Computed values

Q: What does SCAN give for nickel?
A: The D(E) averaged from about 0.4 eV below to about 0.4 eV above EF is 1.146 states/eV per atom, the spin polarisation near the Fermi level is -73.31 % and the largest atomic spin magnetic moment is 0.722 μ_B.
In the lab, Ni (Fm-3m) shows an ordered moment of 0.6 μB (for Ni, reduced to saturation at 0 K).

Q: What does LDA give for HfSnS2Se2 [Pm, No. 6] (remark: doubtful: it includes the strain energy of another functional's geometry)?
A: The formation enthalpy is -0.90 eV per atom.

Q: What does PBE give for an isolated sheet of WSTe [P-3m1, No. 164] (5 layers) (remark: doubtful: the gap is so narrow that the bands may be inverted)?
A: The average electron effective mass is 0.68 mₑ.

Task: estimate the PBEsol result for Li2TaNbO6 [R3, No. 146].
Answer: ρ_calc 5.762 g/cm^3, average nearest-neighbour interatomic distance 1.947 angstrom, a-axis length 5.199 angstrom, c 14.17 angstrom, average distance from Nb to its 6 nearest neighbors 2.002 angstrom and average distance from Ta to its 6 nearest neighbors 2.000 angstrom

Q: What does HSE06 give for a neutral vacancy on the Si sublattice in GeSi2N4 [I-42d, No. 122] (28-atom cell)?
A: The calculated largest eigenvalue gap in the neighborhood of the Fermi level is 2.097 eV, the calculated energy of the lowest unoccupied state relative to the highest occupied state is 1.510 eV, the total magnetization of the cell is 4 μ_B and the largest atomic spin magnetic moment is 0.524 μ_B.

Q: What does SevenNet-l3i5+D3(BJ) (machine-learned potential) give for WSSe [R3m, No. 160]?
A: The average volume per atom is 18.2 Å³/atom.

Q: What does PBEsol give for a neutral vacancy on the Nb sublattice (next to 2 As and 4 P) in Nb2AsP [Imm2, No. 44] (36-atom cell, from the pure elements)?
A: The formation enthalpy is 4.40 eV.

Task: estimate the PBEsol result for a (11-20)-oriented Hg4ZnSeTe4 surface [R3m, No. 160] (6.7 Å film).
Answer: electron affinity 4.19 eV

Q: What does r2SCAN give for the (0001) surface of CaMg2Bi2 [P-3m1] (15.2 Å film)?
A: The electron affinity is 2.69 eV.

Q: What does PBEsol give for an isolated sheet of Ga2PBr?
A: The work function Φ is 5.38 eV.

Task: estimate the PBEsol result for a substitutional Si impurity at the As site in BaCu2PAs [I4mm, No. 107] (1 in 5).
Answer: a-axis length 4.132 angstrom, c 11.10 angstrom, average distance from the impurity site to the 4 nearest atoms 2.390 angstrom and relative variation of the volume per atom -1.826 %

Q: What does PBE give for Al4PSb2As [Cm, No. 8]?
A: The average electron effective mass is 0.36 mₑ.

Q: What does PBEsol give for the (001) surface of AuNiSn [I4/mmm] (12.5 Å film)?
A: The specific surface energy is 0.80 J m-2.

Q: What does r2SCAN+D3(BJ) give for an isolated sheet of NbWS4 [Pmma, No. 51] (2 layers)?
A: The D(E) averaged from about 0.2 eV below to about 0.2 eV above EF is 0.410 states/eV per atom.

Task: estimate the PBEsol result for a substitutional Bi impurity at the Ge site (next to 1 Ge, 4 Si and 5 W) in WGeSi [Cm, No. 8] (11.1% Bi).
Answer: D(E) averaged from about 0.4 eV below to about 0.4 eV above EF 0.246 states/eV per atom

Q: What does PET-OMat-S (machine-learned potential) give for face-centered cubic ruthenium?
A: The average volume per atom is 13.8 Å³/atom.
In experiments on Ru (P63/mmc), the volume is 13.55 Å³/atom (diffraction).